DFT results

| crystal | space group | system | measured | functional | remark | volume [Å³/atom] |
|---|---|---|---|---|---|---|
| Ni3Zn2Sn | P-3m1 | - | - | MACE-MPA-0 (machine-learned potential) | - | 13.3 |
| MnFeCo4Ga2 | R3m | +1.2% biaxial strain in the (11-20) plane | - | MACE-MPA-0 (machine-learned potential) | - | 12.1 |
| RhNiCu3Al5 | P4mm | -1% biaxial strain in the (100) plane | - | HSE06 | - | 12.8 |
| CsCl-type VRu | - | under 8 GPa | VRu (Pm-3m) at ambient pressure: volume 13.50 Å³/atom (diffraction) | BLYP | - | 13.7 |
| tungsten diselenide | P-6m2 | under 8 GPa | WSe2 (P63/mmc) at ambient pressure: volume 20.15 Å³/atom (diffraction) | PET-OMAD-S+D3(BJ) (machine-learned potential) | - | 18.6 |
| CaAg2 | Imma | +1% biaxial strain in the (001) plane | unstrained CaAg2 (Imma): volume 23.05 Å³/atom (diffraction) | CHGNet 0.3.0 (machine-learned potential) | - | 23.9 |
| Sr2TeSe2 | I4/mmm | under 3 GPa | - | HSE06 | - | 28.8 |
| C2H8N4O3 | P21/c | - | volume 8.65 Å³/atom (293 K, diffraction) | rVV10 | - | 8.5 |
| Mg2HfGeO6 | R3 | R3 order with 100% unlike pairs | - | r2SCAN | - | 10.4 |
| chromium(II) sulfide | P6_3/mmc | - | volume 14.81 Å³/atom (diffraction) | MS0 | not the ground state; doubtful | 15.7 |
| IrRh6Cd | P4/mmm | - | - | r²SCAN+SOC | - | 14.4 |
| FeRh2Ge | Fm-3m | - | - | LDA | - | 12.9 |
| Mg2Be2ZnTe5 | R3m | - | - | PBEsol | - | 22.3 |
| Cu2HfTe3 | C2/m | [100] axis strained uniaxially by -3.6% | unstrained Cu2HfTe3 (C2/m): volume 24.42 Å³/atom (diffraction) | SevenNet-0 (machine-learned potential) | - | 25.2 |
| MgBi2O4 | C2/m | under 3 GPa | - | SevenNet-l3i5 (machine-learned potential) | - | 13.9 |
| ordered Ge1.5Si1.5C2 | R3m | under 1 GPa | - | rev-vdW-DF2 | - | 13.2 |
| AgCuPdSn | Pmmm | - | - | SG4 | - | 15.8 |
| Sn3Cd2SeTe4 | R3m | - | - | PBEsol | - | 28.4 |
| MgCd3SeSTe2 | Cm | - | - | r2SCAN | - | 30.3 |
| cobalt(III) chloride | R-3 | - | - | r²SCAN+rVV10 | - | 19.8 |
| Mn4Co8SnPb3 | Pm-3m | [001] axis strained uniaxially by -1.6% | - | MACE-MPA-0 (machine-learned potential) | - | 14.2 |
| LaHf | Pm-3m | - | - | HSE06 | - | 28.8 |
| Cu2HfSSe2 | C2/m | [010] axis strained uniaxially by +2.4% | - | PBEsol | - | 19.6 |
| Fe3Si2 | R-3m | -0.75% biaxial strain in the (0001) plane | - | OFR2 | - | 12.1 |